DFT results

rhombohedral BiAlO3 (space group R3c)
functional: r²SCAN
computed direct band gap: 3.401 eV

2H delafossite AlAgO2
functional: PBE
computed E_g: 1.4 eV
experiment: AlAgO2 (Pna21): band gap 2.95 eV (powder)

MnSe (space group Pmc2_1, no. 26), -3% strain applied along the [100] axis
functional: LDA
lattice constant a: 3.829 angstrom
unit-cell edge length b: 6.691 angstrom
unit-cell edge length c: 6.662 angstrom
theoretical density: 5.211 g/cc
mean distance to the closest neighbouring atom: 2.393 angstrom
minimum first-shell distance around Se: 2.393 angstrom
experiment: unstrained MnSe (cubic, Fm-3m): density 5.35 g/cm³

Sn2Fe3La (space group P6/mmm, no. 191)
functional: PBE
lattice constant a: 5.646 angstrom
unit-cell edge length c: 4.236 angstrom
theoretical density: 7.723 g/cc
mean distance to the closest neighbouring atom: 2.770 angstrom
minimum first-shell distance around Sn: 2.672 angstrom
longest Sn–neighbour distance in the first coordination sphere: 2.672 angstrom

In4CuAg (space group I422, no. 97), +3% [001] uniaxial strain, lateral dimensions fixed
functional: vdW-DF-C09
DOS near E_F (about ±0.2 eV): 0.405 states/eV per atom
stress along the uniaxial loading direction (positive for tension): 2.084 GPa

FeAgO2 (space group Cmcm, no. 63), +1% strain applied along the [100] axis
functional: HSE03
computed E_g: 2.1 eV
experiment: unstrained FeAgO2 (3-layer polytype, R-3m): optical gap 1.82 eV (powder, diffuse reflectance)

VPbGe2 (space group P3m1, no. 156)
functional: PBEsol
remark: doubtful
net spin moment: 0.2 μ_B/atom

Ti2CaSrO6 (space group Cmcm, no. 63), biaxial ε_∥ = +1%, (001) plane
functional: CHGNet 0.3.0+D3(BJ) (machine-learned potential)
ΔE vs. the undeformed cell: 1.964 meV atom⁻¹
mean in-plane stress (negative in compression): 2.668 GPa

WSnO5 (space group Pmn2_1, no. 31)
functional: PBEsol
computed E_g: 0.7 eV

SnGeSeTe (space group R3m, no. 160), +2% strain applied along the [0001] axis
functional: PBE
mean atomic volume: 29 Å³ per atom

HfAl2SrO6 (space group P4/mmm, no. 123)
functional: SevenNet-l3i5 (machine-learned potential)
elastic stiffness coefficient c44: 123.3 GPa

In5GaPAs5 (space group P3m1)
functional: GFN1-xTB (tight binding)
remark: without LO-TO splitting
highest-frequency Γ mode without LO–TO splitting: 324 cm-1

Sn2AgMg2 (space group I4_1/amd, no. 141), biaxial ε_∥ = +1.5%, (100) plane
functional: PBE
DOS near E_F (about ±0.2 eV): 0.416 states/eV per atom

Al5InSb6 (space group P3m1, no. 156)
functional: PBEsol
remark: doubtful
mean clamped-ion dielectric constant: 12.52
long-wavelength refractive index n_∞ averaged over polarisation directions: 3.538

NbCrN2 (space group P4/mmm, no. 123)
functional: PBEsol
mean atomic volume: 10 Å³ per atom

CdMnSe2 (space group R-3m), +1.5% uniaxial strain along [0001], other dimensions held
functional: PBE
net spin moment: 0.0 μ_B/atom